Within HSE12s, SiP2O7 (space group P21/c) is found to have a computed maximum gap around the Fermi energy of 8.002 eV and a computed E$_{gap}$ (HOMO-LUMO) of 8.002 eV. cubic K$_2$Pt (space group Fm$\bar{3}$m, No. 225) was studied in HSE06, where its computed maximum gap around the Fermi energy equals 2.168 eV and its computed E$_{gap}$ (HOMO-LUMO) equals 2.168 eV. Within TPSS, In substituting for Al (6-fold site) in Al2SiO5 (space group Pnnm) (1 in 8) is found to have a computed maximum gap around the Fermi energy of 4.729 eV and a computed E$_{gap}$ (HOMO-LUMO) of 4.729 eV. Experimentally, undoped Al2SiO5 (andalusite, Pnnm) has a band gap of 9.2 eV (300 K, normal-incidence specular reflectance). A Pt-on-Ni substitution (PtNi) in O1-NiO$_2$ (1 out of 9) was studied in r²SCAN+D3(BJ), where its computed maximum gap around the Fermi energy equals 1.083 eV and its computed E$_{gap}$ (HOMO-LUMO) equals 1.083 eV. A N-on-P substitution (NP) (site 4 of 8) in monoclinic Ga$_5$Al$_3$P$_8$ (space group Cm, No. 8) (1 out of 16) was studied in HSE06, where its computed maximum gap around the Fermi energy equals 1.380 eV and its computed E$_{gap}$ (HOMO-LUMO) equals 1.380 eV. P substituting for Bi in Ca4BiTe2Br (space group I4/mmm) (1 in 5) was studied in B3LYP+SOC, where its computed maximum gap around the Fermi energy equals 2.144 eV and its computed E$_{gap}$ (HOMO-LUMO) equals 2.144 eV. Zn6Se5Te (space group P3m1) was studied in BEEF-vdW, where its computed maximum gap around the Fermi energy equals 0.549 eV and its computed E$_{gap}$ (HOMO-LUMO) equals 0.549 eV. Within GW (G₀W₀@PBEsol), a neutral Se vacancy (VSe) (site 2 of 3) in trigonal WMo$_2$S$_3$Se$_3$ (space group P3m1, No. 156) (36-site supercell) is found to have a computed maximum gap around the Fermi energy of 0.649 eV and a computed E$_{gap}$ (HOMO-LUMO) of 0.649 eV. Within r²SCAN0, a Ge-on-Al substitution (GeAl) (4-fold site) in monoclinic CaAl$_2$SiO$_6$ (space group Cc, No. 9) (1 out of 8) is found to have a computed maximum gap around the Fermi energy of 3.640 eV, a computed E$_{gap}$ (HOMO-LUMO) of 3.153 eV, a total magnetization of the cell of 1 μ_B and a largest atomic spin magnetic moment of 0.167 μ_B. Se substituting for I (site 1 of 2) in S4O15I2 (space group P1) (25% Se) was studied in TASK, where its computed maximum gap around the Fermi energy equals 1.951 eV and its computed E$_{gap}$ (HOMO-LUMO) equals 1.293 eV. rhombohedral In$_2$Ga$_4$AlAs$_7$ (space group R3m, No. 160) was studied in r²SCAN, where its computed maximum gap around the Fermi energy equals 0.342 eV and its computed E$_{gap}$ (HOMO-LUMO) equals 0.342 eV. triclinic Na$_2$ZrGe$_2$SO$_6$ (space group P1, No. 1) (near configuration) was studied in r²SCAN, where its computed maximum gap around the Fermi energy equals 3.815 eV and its computed E$_{gap}$ (HOMO-LUMO) equals 3.815 eV. A P-on-Te substitution (PTe) (site 6 of 6) in triclinic Cd$_3$Hg$_2$ZnTe$_6$ (space group P1, No. 1) (1 out of 18) was studied in r²SCAN+rVV10, where its computed maximum gap around the Fermi energy equals 0.627 eV and its computed E$_{gap}$ (HOMO-LUMO) equals 0.000 eV. Within DD-r²SCANH, Ba substituting for K (site 2 of 2) in CsK2InCl6 (space group R3) (1 in 6) (remark: doubtful) is found to have a computed maximum gap around the Fermi energy of 3.447 eV. A S-on-N substitution (SN) (site 3 of 3) in monoclinic Ga$_3$SiCN$_3$ (space group Pm, No. 6) (1 out of 12) was studied in HSE06, where its computed maximum gap around the Fermi energy equals 3.471 eV and its computed E$_{gap}$ (HOMO-LUMO) equals 0.000 eV. Within HSE06, a neutral N vacancy (VN) (site 1 of 3) in monoclinic Sc$_2$C$_3$N$_6$ (space group C2/m, No. 12) (33-site supercell) is found to have a computed maximum gap around the Fermi energy of 2.890 eV and a computed E$_{gap}$ (HOMO-LUMO) of 0.000 eV. Cu substituting for Sn in Sn2TiO4 (space group P42/mbc) (1 in 8) was studied in r²SCAN (remark: doubtful: the moment doesn't fit the electron count, so bands are partly filled on this k-mesh), where its computed maximum gap around the Fermi energy equals 1.085 eV and its computed E$_{gap}$ (HOMO-LUMO) equals 0.000 eV. In the lab, Sn2TiO4 (P42/mbc) shows an optical gap of 1.5 eV (roughly, the onset of the photovoltage, at an unstated temperature, by surface photovoltage spectroscopy, on a powder). Hf substituting for Zr in Cs2ZrSe3 (space group Cmcm) (1 in 4) was studied in r²SCAN, where its computed maximum gap around the Fermi energy equals 1.792 eV and its computed E$_{gap}$ (HOMO-LUMO) equals 1.792 eV. triclinic InGa$_3$AlP$_5$ (space group P1, No. 1) was studied in r²SCANh, where its computed maximum gap around the Fermi energy equals 2.258 eV and its computed E$_{gap}$ (HOMO-LUMO) equals 2.258 eV. Within HSE06, a Te-on-S substitution (TeS) (next to 2 Hf and 1 Zr) in a sheet of Hf$_3$ZrS$_8$ (1 out of 24) is found to have a computed maximum gap around the Fermi energy of 1.794 eV and a computed E$_{gap}$ (HOMO-LUMO) of 1.794 eV. Within r²SCAN+D3(BJ)-ATM, Ga2AlSb3 (space group P63mc) is found to have a computed maximum gap around the Fermi energy of 0.659 eV and a computed E$_{gap}$ (HOMO-LUMO) of 0.659 eV. Within PBEsol, a S-on-Se substitution (SSe) in monoclinic AgGaSe$_2$O$_8$ (space group C2/m, No. 12) (1 out of 8) is found to have a computed maximum gap around the Fermi energy of 1.030 eV and a computed E$_{gap}$ (HOMO-LUMO) of 1.030 eV. Within r²SCANh, CaZn7O8 (space group P3m1) is found to have a computed maximum gap around the Fermi energy of 2.441 eV and a computed E$_{gap}$ (HOMO-LUMO) of 2.441 eV. A Cu-on-Ag substitution (CuAg) in tetragonal CaAg$_2$O$_4$ (space group I4$_1$/a, No. 88) (1 out of 8) was studied in HSE06, where its computed maximum gap around the Fermi energy equals 2.389 eV and its computed E$_{gap}$ (HOMO-LUMO) equals 2.389 eV.